First-principles data

Formula  Space group  Case  measured  Method  V/N [Å³/atom]
K3RbIn2Sb2  Pm  -  -  DFT-PBEsol  37
silver tin antimonide AgSnSb  F4̄3m  +2.25% [001] uniaxial strain  -  PET-OMat-S+D3(BJ) (machine-learned potential)  26
ordered Si₀.₂₅Ge₀.₇₅S₂  I4̄2m  -  -  r2SCAN+D3(BJ)  22
EuLa2Ga3  P4/mmm  -  -  DFT (r2SCAN)  27
ordered AlP₀.₇₅As₀.₂₅  P3m1  -  -  rSCAN  21
dimolybdenum boride  P3̄1m  -  Mo2B (I4/mcm): volume 12.15 Å³/atom (diffraction)  MS-PBEl  13
lithium yttrium nickel silicide LiYNiSi  F4̄3m  -  -  DFT-PBEsol  15
Al₂InBAs₄  P3m1  -  -  MACE-MPA-0 (machine-learned potential)  23
CdZn3Se4  R3m  -2.4% biaxial strain in the (11-20) plane  -  hybrid DFT (HSE06)  24
strontium nickel arsenide SrNi₂As₂  I4/mmm  -  -  hybrid DFT (HSE06)  17
ordered Cd₀.₈Zn₀.₂Se₀.₂Te₀.₈  I4̄m2  (001) plane strained biaxially by -2.25%  -  Stillinger-Weber (force field)  31
3R-MoS2  R3m  at 4 GPa  MoS2 (R3m) at ambient pressure: volume 17.68 Å³/atom (diffraction)  rev-vdW-DF2  17
hcp cadmium metal  -  external pressure of 6 GPa  Cd (P63/mmc) at ambient pressure: volume 21.59 Å³/atom (diffraction)  r2SCAN+SOC  20
SrSn2  Pnma  -  -  hybrid DFT (HSE06)  33
ordered Si₀.₅Ge₀.₁Sn₀.₄  I4̄m2  external pressure of 2 GPa  -  DFT-PBEsol  25
Mg-Hf-Bi compound MgHfBi  P4/nmm  -  -  PET-OMat-S (machine-learned potential)  25